| Compound | Symmetry | Case | Theory | Remark | Result | measured |
|---|---|---|---|---|---|---|
| rutile (TiO2) | - | (100) surface plane, 9.2 Å film | PBE+U | - | ionization potential 7.73 eV | TiO2 (P42/mnm): ionisation energy 8.2 eV ((110) face) |
| khatyrkite (Al2Cu) | - | (100) surface plane, 12.1 Å film | PBEsol+D3(BJ) | doubtful | density of states within about 0.2 eV of the Fermi level 0.365 states/eV per atom | - |
| rock salt HfN(001) slab | Fm-3m | 13.5 Å film | BLYP | doubtful: it includes the strain energy of another functional's geometry | surface energy 1.09 J/m² | - |
| CuZn | R-3m | (10-10) surface, 5.3 Å film | PBE | doubtful | density of states within about 0.2 eV of the Fermi level 0.345 states/eV per atom | - |